Calculated properties

Within r2SCAN meta-GGA, ScTbO₃ (space group #148) is found to have a density of 6.37 g/cm³ and an energy above competing phases of 64 meV/atom.

YSbF₈ (space group #131) was studied in DFT (PBE), where its energy of formation equals -2.97 eV per atom.

Within r2SCAN+rVV10, mitrofanovite Pt₃Te₄ is found to have a volume of 23.7 Å³ per atom. When it is measured, the volume is 23.21 Å³/atom (diffraction).

NbCu₂LiS₄ (space group #82) was studied in HSE06 hybrid DFT, where its calculated least direct gap equals 2.09 eV.

Co₂IBr₅ (space group #43) was studied in G0W0 with spin-orbit coupling, where its calculated band gap equals 1.71 eV.

TlFeSe2 (space group Pna21) was studied in r2SCAN meta-GGA, where its volume equals 28.5 Å³ per atom. In experiments on TlFeSe2 (C2/m), the volume is 25.75 Å³/atom (diffraction).

CuBi₂O₄ (space group #58) was studied in r2SCAN meta-GGA, where its volume equals 15.1 Å³ per atom. In experiments on CuBi2O4 (P4/ncc), the volume is 14.96 Å³/atom (2 K, diffraction).

EuPdBi (space group Pnma) was studied in r2SCAN meta-GGA, where its volume equals 25.3 Å³ per atom.

Ni₂FeCr (space group #139) was studied in r2SCAN meta-GGA, where its energy of formation equals 0.00 eV per atom.

W₂CsCl₇ (space group #131) was studied in r2SCAN+U, where its energy of formation equals -1.26 eV per atom.

Within r2SCAN meta-GGA, NiMn₃N (space group #123) is found to have a largest atomic moment of 3.40 μB, a magnetisation of 1.00 T, a size of the spin polarisation at Fermi level of 4 % and a lead of parallel spins over the best other order of -129 meV per magnetic atom.

stannite GaZn₂CuSe₄ was studied in r2SCANh, where its calculated least direct gap equals 1.74 eV, its density equals 5.42 g/cm³ and its energy above competing phases equals 3 meV/atom.

Na4WO5 (space group I4/m) (no spin) was studied in r2SCAN meta-GGA, where its volume equals 12.2 Å³ per atom.

CoCsF₄ (space group #123) was studied in r2SCAN+U, where its largest atomic moment equals 3.08 μB, its magnetisation equals 0.00 T and its lead of parallel spins over the best other order equals -129 meV per magnetic atom.

Within DFT (PBEsol), Na2NiO2 (space group Cmc21) is found to have a net moment of 0.00 μB per atom.

K6PBr3 (space group R-3) was studied in r2SCAN meta-GGA, where its volume equals 45.0 Å³ per atom.

Nb₂SrBa₂O₈ (space group #14) was studied in r2SCAN meta-GGA, where its net moment equals 0.00 μB per atom.

Within DFT (PBE), BeNiFeSi (space group #129) is found to have a density of 6.37 g/cm³, an energy above competing phases of -20 meV/atom, a cohesive energy of 5.00 eV/atom and a states at Fermi level of 0.35 per eV per atom.

Within DFT (PBE), TlBS₂ (space group #15) (spin-paired calculation) is found to have a calculated least direct gap of 1.96 eV.

Within PBEsol+DMFT at 600 K, TiSiSe3 (space group R-3) (double counting: following, kelvin: 600) is found to have a magnetic ions' share of the states at the poorer edge of the gap by DMFT, taken as 0 if there is no gap or a wide band sets it of 0.0 %.

Within r2SCAN+U+rVV10, CoCu₂Br₄ (space group #121) is found to have a largest atomic moment of 2.55 μB, a magnetisation of 0.00 T and a lead of parallel spins over the best other order of -2 meV per magnetic atom.

Within r2SCAN+D3, α-ZrNI (space group #59) is found to have an energy of formation of -1.66 eV per atom.

Within r2SCAN+U, V₂Ag₃F₁₄ (space group #143) is found to have a volume of 15.9 Å³ per atom.

Within r2SCAN+rVV10, CsSnI3 (space group Pnma) is found to have a bulk modulus of 18 GPa.

V₃Mg₂O₅ (space group #160) was studied in r2SCAN+U, where its net moment equals 0.00 μB per atom.

Within r2SCAN+U, Fe4SiO5(PO4)F (space group P2/m) is found to have an energy of formation of -2.20 eV per atom.

Within r2SCAN meta-GGA, CoFeNbGe (space group #216) is found to have a largest atomic moment of 1.23 μB, a magnetisation of 0.45 T, a size of the spin polarisation at Fermi level of 98 % and a lead of parallel spins over the best other order of 25.1 meV per magnetic atom.

Within r2SCAN meta-GGA, MgLi₂S₂ (space group #8) is found to have a net moment of 0.00 μB per atom.

Mn4F15 (space group C2) was studied in PBE+U, where its density equals 3.04 g/cm³.

MgO₂H₂ (space group #33) was studied in r2SCAN+rVV10, where its density equals 2.56 g/cm³, its energy above competing phases equals 50 meV/atom and its cohesive energy equals 4.30 eV/atom. When MgO2H2 (P-3m1) is measured, the density is 2.37 g/cm³ and the cohesive energy is 2005.9 kJ/mol (enthalpy of atomisation at 298 K).

Within r2SCAN meta-GGA, tetragonal Ta₅Si₃ is found to have a density of 13.00 g/cm³, an energy above competing phases of -61 meV/atom, a cohesive energy of 7.39 eV/atom and a states at Fermi level of 0.33 per eV per atom. Experiment gives it a density of 13.06 g/cm³ (given as specific gravity).

Ba2GaGeN (space group P21/m) was studied in DFT (PBE), where its net moment equals 0.00 μB per atom.